DFT-r2SCAN run on Sr2ScTiO6 (strontium scandium titanium oxide) (Fm-3m) finished: crystal density = 4.713 g/cc, ⟨dNN⟩ = 2.131 Å, a = 8.005 Å, avg. distance from Sr to its 12 NNs = 2.831 Å
r2SCAN+SOC run on SnTeS4, neutral Te-on-S antisite (next to 1 Sn and 2 Te) in a sheet, 36-atom cell, from the pure elements finished: defect formation energy = 0.30 eV
DFT (LDA) run on Ti2Al3 intermetallic, slab cut parallel to the (100) plane, film thickness ~8 Å, {110}-oriented with respect to the parent cubic axes finished: work function = 3.53 eV
DFT-r2SCAN run on ScB4 (scandium boride) (P4/mbm), (100) surface, 10.4 Å thick finished: calculated band gap Eg = 0.00 eV
r2SCAN+SOC run on BaAg2Sn2 intermetallic (Fmmm) finished: average volume per atom = 27.0 Å3/atom [expt.: BaAg2Sn2 (I4/mmm): volume = 26.26 Å³/atom (diffraction)]
DFT-r2SCAN run on CuAl2-type iron digermanide, point defect Ni_Fe, site fraction 1/8 finished: substitution energy = -0.09 eV
optB88-vdW run on 4Hb-tantalum disulphide, point defect Sn_Ta (site 2 of 2), site fraction 1/12 finished: N(E) within ~0.4 eV of EF = 0.520 states/eV per atom
PBEsol+D3(BJ) run on Au5Ag intermetallic (Cmmm) finished: N(E) within ~0.2 eV of EF = 0.282 states/eV per atom
DFT-r2SCAN run on Ru2La2CGe2 (C2/m) finished: N(E) within ~0.4 eV of EF = 0.479 states/eV per atom
r2SCAN+D3(BJ)-ATM run on Mg2ZnN2 (magnesium zinc nitride) (C2/m), (100) surface, 18.5 Å thick finished: calculated band gap Eg = 1.07 eV
SCAN+rVV10 run on Ca3SnSe4 (calcium tin selenide) (P4/mmm), (110) surface, 8.8 Å thick finished: electron affinity = 3.06 eV
DFT-PBEsol run on Pt2PdSi4 (platinum palladium silicide) (R-3m), point defect N_i (q = 0), 28-atom supercell, referenced to the pure elements finished: defect formation energy = 0.86 eV
DFT-PBEsol run on Fe3Co2 intermetallic (I4/mmm), (001) surface, 7.0 Å thick finished: work function = 4.09 eV
DFT-r2SCAN run on Hf4NiGe (hafnium nickel germanide) (I422), (100) surface, 9.7 Å thick finished: surface energy γ = 2.28 J/m2
DFT-PBEsol run on BaScCuTe3 (barium scandium copper telluride) (Cmcm), point defect Na_Ba, site fraction 1/6 finished: substitution energy = 2.17 eV
DFT (LDA) run on La2InGa intermetallic (P4/mmm) finished: N(E) within ~0.4 eV of EF = 0.695 states/eV per atom
DFT-PBEsol run on Ca2TiIr3 intermetallic (P63/mmc), point defect Ta_Ti, site fraction 1/6 finished: substitution energy = 0.33 eV
DFT-HSE06 run on RaSr3S4 (radium strontium sulfide) (Cmmm) finished: calculated max. energy gap near EF = 3.325 eV, calculated energy gap between occupied and unoccupied states = 3.325 eV
MS0 run on IrRhB2O6 (R-3), point defect Pt_Ir, site fraction 1/4 (remark: doubtful: it includes the strain energy of another functional's geometry) finished: substitution energy = 1.16 eV
DFT-PBEsol run on C3A (Ca3Al2O6) (I4/mmm) finished: B0 = 144 GPa
DFT-r2SCAN run on ScHfCu (P4/nmm), (100) surface, 6.3 Å film finished: N(E) within ~0.2 eV of EF = 1.177 states/eV per atom
HSEsol run on lithium zirconium oxide (Li2ZrO3) (Cmmm), (100) surface, 8.4 Å thick finished: calculated direct band gap = 5.628 eV [expt.: bulk Li2ZrO3 (C2/c): smallest direct gap = 5.5 eV (powder, UV-vis diffuse reflectance)]
DFT (LDA) run on PtCs2F4Cl2 (I4/mmm), (100) surface, 10.4 Å thick finished: electron affinity = 4.76 eV
r2SCAN+D3(BJ)-ATM run on PdSe6I2 (P-1), sheet, 3 layers finished: cleaving energy = 0.32 J/m2
rev-vdW-DF2 run on BaScAuTe3 (barium scandium gold telluride) (P21/m), (010) surface, 13.0 Å thick (remark: doubtful: it includes the strain energy of another functional's geometry) finished: surface energy γ = 0.55 J/m2
DFT-HSE06 run on Cu6AuSn intermetallic (P-6m2) finished: calculated band gap Eg = 0.00 eV
DFT-PBEsol run on Zn3SSe2 (Cm), point defect S_Se (q = 0) (site 3 of 4), 36-atom supercell, referenced to the pure elements finished: defect formation energy = -0.28 eV
DFT-PBEsol run on Ba3YHf2O9 (P-3m1), K substituting for Ba (site 1 of 2), 16.7% K finished: N(E) within ~0.4 eV of EF = 0.771 states/eV per atom
DFT-HSE06 run on USbS (P4/nmm) finished: calculated band gap Eg = 0.00 eV
DFT-PBEsol run on L11 CuAu, point defect Cd_Au, site fraction 1/16 finished: substitution energy = -0.06 eV
PET-OMat-S (machine-learned potential) run on Y4SiPTe2 (P2/m), point defect C_i (q = 0), 32-atom supercell, referenced to the pure elements finished: defect formation energy = 1.71 eV
DFT-HSE06 run on Si2GeSn (Imm2), point defect V_Ge (q = 0), 32-atom supercell finished: N(E) within ~0.4 eV of EF = 0.164 states/eV per atom